Computed values

When zinc-blende beryllium selenide (at 6 GPa) is calculated with DFT (PBEsol), the theoretical band gap is 2.32 eV. In experiments on BeSe (F-43m) at ambient pressure, the band gap is 4.2 eV.

When InN2Sc (#122) is calculated with GW (G0W0 from PBE), the theoretical band gap is 2.66 eV.

When B3N2P (#44) is calculated with r2SCAN meta-GGA, the theoretical band gap is 1.04 eV.

We ran DFT (PBE) on Nb2TaW (#225) and found that its theoretical band gap is 0.00 eV.

When BN (F-43m) (-4.5% biaxial strain in the (001) plane, other dimensions held) is calculated with DFT (PBEsol), the theoretical band gap is 3.93 eV. Measurements on unstrained BN (zincblende, F-43m) find a band gap of 6.3 eV (single crystal, indirect, band edge emission).

When antifluorite magnesium silicide (biaxially strained by -2.25% in the (001) plane, cell otherwise fixed) is calculated with B3LYP, the theoretical band gap is 1.21 eV. Experimentally, unstrained Mg2Si (antifluorite, Fm-3m) has a band gap of 0.77 eV (0 K, indirect).

When SSeZn2 (#156) ((0001) in-plane biaxial strain of +1.6%) is calculated with HSE06@PBE, the theoretical band gap is 2.61 eV.

We ran HSE06 hybrid DFT on HgMgS2 (#115) ((001) in-plane biaxial strain of -2%) and found that its theoretical band gap is 2.09 eV.

We ran HSE06@PBE on β-cristobalite silicon dioxide (#122) (at 2 GPa) and found that its theoretical band gap is 8.04 eV. Experiment gives SiO2 (phase not stated) at ambient pressure a band gap of 9.0 eV (indirect).

We ran DFT (PBE) on BiPd (#194) and found that its theoretical band gap is 0.00 eV. Experimentally, BiPd (orthorhombic, Cmc21) has a band gap of 0 eV (a metal, no gap).

When HfN2V (#160) is calculated with HSE06 hybrid DFT, the theoretical band gap is 0.00 eV.

We ran GW (G0W0 from PBE) on zinc-blende silicon carbide (biaxially strained by -3.6% in the (001) plane, cell otherwise fixed) and found that its theoretical band gap is 1.98 eV. In experiments on unstrained SiC (β, sphalerite, F-43m), the band gap is 2.3 eV (298 K).

We ran r2SCAN meta-GGA on zinc-blende cadmium telluride (#216) ((001) in-plane biaxial strain of +1.2%) and found that its theoretical band gap is 1.09 eV. Experiment gives unstrained CdTe (F-43m) a band gap of 1.4 eV (298 K, direct).

We ran HSE06@PBE on Ba3PbSe4 (Pm-3m) and found that its theoretical band gap is 2.04 eV.

We ran HSE06@PBE on rutile stannic oxide (#136) ((001) in-plane biaxial strain of +2.25%) and found that its theoretical band gap is 2.53 eV. In experiments on SnO2 (P42/mnm), the band gap is 3.5 eV (n-type electrode).

When GaN3ScY (#156) (same cell size and shape as ScInGaN3) is calculated with HSE06 hybrid DFT, the theoretical band gap is 1.74 eV.

When fluorite-type CoSi2 (Fm-3m) (at 20 GPa) is calculated with vdW-DF-cx, the theoretical band gap is 0.00 eV.

When zinc telluride (#216) (at 3 GPa) is calculated with DFT (PBEsol), the theoretical band gap is 1.51 eV. In the lab, ZnTe (cubic, F-43m) at ambient pressure shows a band gap of 2.26 eV (300 K).

We ran PBE0@PBE on laurite (ruthenium disulphide) and found that its theoretical band gap is 2.15 eV. Experimentally, it has a band gap of 1.3 eV (pyrite, indirect, approximate, optical absorption).

When indium oxyfluoride (#166) is calculated with HSE06@PBE, the theoretical band gap is 3.14 eV.

We ran rVV10 on Ba2N (R-3m) (+3% biaxial strain in the (0001) plane) and found that its theoretical band gap is 0.00 eV. Experimentally, unstrained Ba2N (R-3m) has a band gap of 0 eV (metallic, no gap).

When Ni3Pb2Se2 (#166) (same cell size and shape as Ni3Pb2S2) is calculated with DFT-LDA, the theoretical band gap is 0.00 eV.

We ran HSE06 hybrid DFT on AlInSb2 (#115) (biaxially strained by -2.25% in the (001) plane, cell otherwise fixed) and found that its theoretical band gap is 1.39 eV.

We ran DFT (PBE) on W3Ta (P42/mmc) (on the lattice of W3Mo) and found that its theoretical band gap is 0.00 eV.